At the B1WC level, wolframite-type nickel molybdate (P2/c) (remark: not the ground state) shows a calculated widest DOS gap near the Fermi level E_F of 2.395 eV, a calculated HOMO-LUMO gap of 2.395 eV and a maximum local spin moment of 1.653 Bohr magnetons. Experimentally, it has a band gap of 1.7 eV (polycrystal, 295 K, optical reflectance edge). Experimentally, NiMoO4 (C2/m) has an ordered moment of 1.62 μB (for Ni, 1.5 K, neutron powder diffraction).
At the HSE06 level, YInGeS₄ (P2₁) shows a calculated widest DOS gap near the Fermi level E_F of 2.425 eV and a calculated HOMO-LUMO gap of 2.425 eV.
At the r2SCAN+rVV10 level, copper zinc tin sulfide (Cu₂ZnSnS₄) (P4̄2c) shows a calculated widest DOS gap near the Fermi level E_F of 0.461 eV and a calculated HOMO-LUMO gap of 0.461 eV.
At the HSE06 level, the point defect Bi_Te (site 2 of 3) in Zn₃SeTe₂ (Pmm2) (site fraction 1/8) shows a calculated widest DOS gap near the Fermi level E_F of 0.847 eV and a calculated HOMO-LUMO gap of 0.000 eV.
According to HSE06, the neutral point defect Snᵢ in Ba₂ZrSnO₆ (P4/mmm) (30-atom simulation cell) has a calculated widest DOS gap near the Fermi level E_F of 3.247 eV and a calculated HOMO-LUMO gap of 3.247 eV. In experiments on undoped BaZr0.5Sn0.5O3 (alloy, Pm-3m), the band gap is 4.2 eV (UV-vis diffuse reflectance at room temperature).
At the PBEsol level, the point defect K_Sr in tetragonal strontium hafnate (I4/mcm) (site fraction 1/6) (remark: doubtful: the moment doesn't fit the electron count, so bands are partly filled on this k-mesh) shows a calculated widest DOS gap near the Fermi level E_F of 4.136 eV and a calculated HOMO-LUMO gap of 0.000 eV. When undoped SrHfO3 (cubic perovskite, Pm-3m) is measured, the band gap is 6.1 eV.
At the HSE06 level, the point defect Si_Al (site 1 of 2) in In₅Al₂P₇ (P1) (site fraction 1/4) shows a calculated widest DOS gap near the Fermi level E_F of 1.693 eV and a calculated HOMO-LUMO gap of 0.000 eV.
According to PBEsol, Ga substituting for C in Sr2CN2ClBr (Cm) (25% Ga) has a calculated widest DOS gap near the Fermi level E_F of 3.351 eV and a calculated HOMO-LUMO gap of 0.101 eV.